When YbP (Fm-3m, No. 225) is calculated with AM05, the isotropic shear modulus is 43.1 GPa, the isotropic Young's modulus is 108 GPa, the isotropic Poisson's ratio is 0.253, the elastic constant C11 is 189 GPa, the elastic constant C12 is 14.7 GPa and the elastic constant C13 is 14.7 GPa. When YbP (Fm-3m) is measured, the C11 is 270.3 GPa (NaCl structure, single crystal, Brillouin scattering) and the C12 is 150.4 GPa (NaCl structure, single crystal, Brillouin scattering).

When half-Heusler TiCoSb is calculated with BEEF-vdW, the isotropic shear modulus is 74.1 GPa, the isotropic Young's modulus is 188 GPa, the isotropic Poisson's ratio is 0.271, the elastic constant C11 is 252 GPa, the elastic constant C12 is 80.3 GPa and the elastic constant C13 is 80.3 GPa. Experiment gives TiCoSb (F-43m) a Young's modulus of 196 GPa (sound velocities).

We ran revTPSS on YAlO₃ (Pnma, No. 62) and found that its isotropic shear modulus is 119 GPa, its isotropic Young's modulus is 297 GPa, its isotropic Poisson's ratio is 0.251, its elastic constant C11 is 295 GPa, its elastic constant C12 is 128 GPa and its elastic constant C13 is 129 GPa.

We ran PBE+D3 on ErPdSb (F-43m) and found that its isotropic shear modulus is 49.3 GPa, its isotropic Young's modulus is 127 GPa, its isotropic Poisson's ratio is 0.290, its elastic constant C11 is 160 GPa, its elastic constant C12 is 71.3 GPa and its elastic constant C13 is 71.3 GPa. In the lab, ErPdSb (F-43m) shows a Young's modulus of 123 GPa (half-Heusler, polycrystal, PEM).

When zinc-blende ZnS (F-43m) is calculated with PBE+D3, the isotropic shear modulus is 33.3 GPa, the isotropic Young's modulus is 87.2 GPa, the isotropic Poisson's ratio is 0.310, the elastic constant C11 is 103 GPa, the elastic constant C12 is 63.3 GPa and the elastic constant C13 is 63.3 GPa. In the lab, it shows a shear modulus of 31.2 GPa (β), a Young's modulus of 75 GPa (zincblende), a Poisson's ratio of 0.29 (sphalerite, CVD material), a C11 of 104.62 GPa (β, single crystal) and a C12 of 62.7 GPa (zinc blende).

When B31 NiSi is calculated with GGA-PBE, the isotropic shear modulus is 79.4 GPa, the isotropic Young's modulus is 206 GPa, the isotropic Poisson's ratio is 0.295, the elastic constant C11 is 269 GPa, the elastic constant C12 is 162 GPa and the elastic constant C13 is 92.7 GPa. As measured, NiSi (Pnma) has a Young's modulus of 132 GPa (average in polycrystalline thin film).

We ran SCAN on rock-salt HfN (Fm-3m, No. 225) and found that its isotropic shear modulus is 162 GPa, its isotropic Young's modulus is 412 GPa, its isotropic Poisson's ratio is 0.268, its elastic constant C11 is 642 GPa, its elastic constant C12 is 124 GPa and its elastic constant C13 is 124 GPa. In the lab, HfN (Fm-3m) shows a shear modulus of 174 GPa (rock salt), a Young's modulus of 530 GPa (fcc), a Poisson's ratio of 0.25 (cubic), a C11 of 679 GPa (rock salt) and a C12 of 119 GPa (rock salt).

We ran optB86b-vdW on chalcopyrite ZnSiP₂ and found that its isotropic shear modulus is 54.3 GPa, its isotropic Young's modulus is 135 GPa, its isotropic Poisson's ratio is 0.244, its elastic constant C11 is 138 GPa, its elastic constant C12 is 60.3 GPa and its elastic constant C13 is 64.8 GPa.

We ran PBE+D3 on 2H-SnS₂ and found that its isotropic shear modulus is 23.2 GPa, its isotropic Young's modulus is 57.1 GPa, its isotropic Poisson's ratio is 0.232, its elastic constant C11 is 126 GPa, its elastic constant C12 is 32.6 GPa and its elastic constant C13 is 13.5 GPa.

When CoP (Pnma) is calculated with RPBE, the isotropic shear modulus is 104 GPa, the isotropic Young's modulus is 263 GPa, the isotropic Poisson's ratio is 0.261, the elastic constant C11 is 331 GPa, the elastic constant C12 is 126 GPa and the elastic constant C13 is 109 GPa.

We ran HSEsol on orthorhombic CrAs and found that its isotropic shear modulus is 69.7 GPa, its isotropic Young's modulus is 172 GPa, its isotropic Poisson's ratio is 0.237, its elastic constant C11 is 190 GPa, its elastic constant C12 is 80.5 GPa and its elastic constant C13 is 73.9 GPa.

When Cd2SiO4 (Fddd) is calculated with BLYP, the isotropic shear modulus is 36.6 GPa, the isotropic Young's modulus is 97.8 GPa, the isotropic Poisson's ratio is 0.335, the elastic constant C11 is 141 GPa, the elastic constant C12 is 46.7 GPa and the elastic constant C13 is 114 GPa.

We ran r²SCAN on ErPdBi (F-43m) and found that its isotropic shear modulus is 42.9 GPa, its isotropic Young's modulus is 111 GPa, its isotropic Poisson's ratio is 0.295, its elastic constant C11 is 142 GPa, its elastic constant C12 is 64.3 GPa and its elastic constant C13 is 64.3 GPa. As measured, it has a Young's modulus of 110 GPa (half-Heusler, polycrystal, PEM).

We ran vdW-DF3-opt2 on nantokite (CuCl) and found that its isotropic shear modulus is 8.01 GPa, its isotropic Young's modulus is 22.9 GPa, its isotropic Poisson's ratio is 0.431, its elastic constant C11 is 62.4 GPa, its elastic constant C12 is 52.3 GPa and its elastic constant C13 is 52.3 GPa. Measurements on it find a shear modulus of 8.9 GPa, a Young's modulus of 24.8 GPa, a Poisson's ratio of 0.396 (zincblende, Hill average from single-crystal stiffnesses, ultrasonic pulse), a C11 of 45.4 GPa (cubic, single crystal, 298 K) and a C12 of 36.3 GPa (cubic, single crystal, 298 K).

We ran r2SCAN+D3 on xenotime TbPO₄ and found that its isotropic shear modulus is 65.4 GPa, its isotropic Young's modulus is 172 GPa, its isotropic Poisson's ratio is 0.319, its elastic constant C11 is 300 GPa, its elastic constant C12 is 32.0 GPa and its elastic constant C13 is 104 GPa.

We ran HSEsol on tetragonal TiBe₁₂ and found that its isotropic shear modulus is 151 GPa, its isotropic Young's modulus is 329 GPa, its isotropic Poisson's ratio is 0.0870, its elastic constant C11 is 383 GPa, its elastic constant C12 is -4.1 GPa and its elastic constant C13 is 25.2 GPa. Experimentally, it has a shear modulus of 128 GPa (D2b), a Young's modulus of 282 GPa (D2b) and a Poisson's ratio of 0.099 (D2b).

When rock-salt TbN is calculated with revPBE+D3, the isotropic shear modulus is 128 GPa, the isotropic Young's modulus is 306 GPa, the isotropic Poisson's ratio is 0.194, the elastic constant C11 is 358 GPa, the elastic constant C12 is 70.2 GPa and the elastic constant C13 is 70.2 GPa.

We ran HSE06+D3 on tetragonal TlInSe2 (I4/mcm) and found that its isotropic shear modulus is 18.6 GPa, its isotropic Young's modulus is 47.1 GPa, its isotropic Poisson's ratio is 0.266, its elastic constant C11 is 54.7 GPa, its elastic constant C12 is 18.1 GPa and its elastic constant C13 is 18.6 GPa. Experiment gives TlInSe2 (I4/mcm) a C11 of 42.11 GPa (single crystal, ultrasonic pulse-echo overlap), a C12 of 12.59 GPa (single crystal, ultrasonic pulse-echo overlap) and a C13 of 8.93 GPa (single crystal, ultrasonic pulse-echo overlap).

When CaCu5-type LaNi₅ is calculated with BEEF-vdW, the isotropic shear modulus is 55.5 GPa, the isotropic Young's modulus is 145 GPa, the isotropic Poisson's ratio is 0.306, the elastic constant C11 is 189 GPa, the elastic constant C12 is 97.7 GPa and the elastic constant C13 is 78.8 GPa. When it is measured, the shear modulus is 62.34 GPa (polycrystal, 0 K, resonant ultrasound), the Young's modulus is 162.8 GPa (0 K, resonant ultrasound), the Poisson's ratio is 0.31 (ultrasound), the C11 is 190 GPa (hexagonal), the C12 is 96.9 GPa (hexagonal) and the C13 is 84.8 GPa (hexagonal).

We ran rev-vdW-DF2 on A15 V3Ge (Pm-3n) and found that its isotropic shear modulus is 45.1 GPa, its isotropic Young's modulus is 126 GPa, its isotropic Poisson's ratio is 0.391, its elastic constant C11 is 246 GPa, its elastic constant C12 is 165 GPa and its elastic constant C13 is 165 GPa. Measurements on it find a C11 of 297 GPa and a C12 of 113.3 GPa (A15, single crystal, 77 K).

We ran optB88-vdW on hcp Sc (P63/mmc) and found that its isotropic shear modulus is 32.9 GPa, its isotropic Young's modulus is 82.8 GPa, its isotropic Poisson's ratio is 0.257, its elastic constant C11 is 104 GPa, its elastic constant C12 is 38.7 GPa and its elastic constant C13 is 30.4 GPa. Experiment gives it a shear modulus of 29.7 GPa (α), a Young's modulus of 77.6 GPa (single crystal, Hill average of measured single-crystal constants), a Poisson's ratio of 0.279 (polycrystal, 295 K), a C11 of 99.3 GPa (α, hcp, 300 K), a C12 of 45.7 GPa (hcp, single crystal, 298 K) and a C13 of 29.4 GPa (hcp, single crystal, 298 K).

We ran PBE0 on jamesonite (Pb₄FeSb₆S₁₄) and found that its isotropic shear modulus is 12.1 GPa, its isotropic Young's modulus is 31.0 GPa, its isotropic Poisson's ratio is 0.282, its elastic constant C11 is 38.1 GPa, its elastic constant C12 is 14.9 GPa and its elastic constant C13 is 25.4 GPa.

We ran PBE+U on Tb3Fe5O12 (Ia-3d) and found that its isotropic shear modulus is 69.2 GPa, its isotropic Young's modulus is 180 GPa, its isotropic Poisson's ratio is 0.298, its elastic constant C11 is 242 GPa, its elastic constant C12 is 102 GPa and its elastic constant C13 is 102 GPa.

When BaMnF₄ (Cmc2₁, No. 36) is calculated with HSE, the isotropic shear modulus is 23.2 GPa, the isotropic Young's modulus is 61.4 GPa, the isotropic Poisson's ratio is 0.320, the elastic constant C11 is 132 GPa, the elastic constant C12 is 36.2 GPa and the elastic constant C13 is 57.4 GPa.

When marcasite-type FeSe2 (Pnnm) is calculated with vdW-DF2, the isotropic shear modulus is 68.6 GPa, the isotropic Young's modulus is 163 GPa, the isotropic Poisson's ratio is 0.187, the elastic constant C11 is 168 GPa, the elastic constant C12 is 30.0 GPa and the elastic constant C13 is 56.0 GPa.

We ran GGA-PBEsol on cubic InAs (F-43m, No. 216) and found that its isotropic shear modulus is 26.6 GPa, its isotropic Young's modulus is 68.8 GPa, its isotropic Poisson's ratio is 0.294, its elastic constant C11 is 78.6 GPa, its elastic constant C12 is 44.2 GPa and its elastic constant C13 is 44.2 GPa. In the lab, InAs (F-43m) shows a shear modulus of 31.4 GPa (zincblende, isotropic polycrystal average), a Young's modulus of 74 GPa, a Poisson's ratio of 0.28 (polycrystal), a C11 of 83.2 GPa (single crystal) and a C12 of 45.3 GPa (cubic ZnS structure).

When Ti₂GeC MAX phase is calculated with optB86b-vdW, the isotropic shear modulus is 111 GPa, the isotropic Young's modulus is 271 GPa, the isotropic Poisson's ratio is 0.223, the elastic constant C11 is 296 GPa, the elastic constant C12 is 81.1 GPa and the elastic constant C13 is 103 GPa.

When szomolnokite (FeSO4·H2O) (C2/c) is calculated with GGA-PBEsol, the isotropic shear modulus is 26.3 GPa, the isotropic Young's modulus is 67.6 GPa, the isotropic Poisson's ratio is 0.283, the elastic constant C11 is 136 GPa, the elastic constant C12 is 60.5 GPa and the elastic constant C13 is 33.6 GPa.

We ran revPBE+D3 on Ti₂InC MAX phase and found that its isotropic shear modulus is 113 GPa, its isotropic Young's modulus is 270 GPa, its isotropic Poisson's ratio is 0.191, its elastic constant C11 is 315 GPa, its elastic constant C12 is 71.9 GPa and its elastic constant C13 is 63.6 GPa.

When B20 CoSi (P213) is calculated with r2SCAN+rVV10, the isotropic shear modulus is 135 GPa, the isotropic Young's modulus is 344 GPa, the isotropic Poisson's ratio is 0.272, the elastic constant C11 is 428 GPa, the elastic constant C12 is 163 GPa and the elastic constant C13 is 163 GPa. In experiments on it, the C11 is 345.3 GPa (single crystal, 300 K) and the C12 is 131.3 GPa (single crystal, 300 K).

We ran r2SCAN+U on NaCl-type SmTe (valence configuration includes 4f) and found that its isotropic shear modulus is 24.0 GPa, its isotropic Young's modulus is 58.8 GPa, its isotropic Poisson's ratio is 0.227, its elastic constant C11 is 89.7 GPa, its elastic constant C12 is 9.1 GPa and its elastic constant C13 is 9.1 GPa.

When Ba (Im-3m, No. 229) is calculated with r2SCAN+rVV10, the isotropic shear modulus is 6.25 GPa, the isotropic Young's modulus is 15.1 GPa, the isotropic Poisson's ratio is 0.212, the elastic constant C11 is 13.3 GPa, the elastic constant C12 is 6.5 GPa and the elastic constant C13 is 6.5 GPa. Experimentally, it has a shear modulus of 4.9 GPa (bcc), a Young's modulus of 13 GPa (bcc), a Poisson's ratio of 0.28 (bcc), a C11 of 12.6 GPa (single crystal) and a C12 of 8 GPa (single crystal).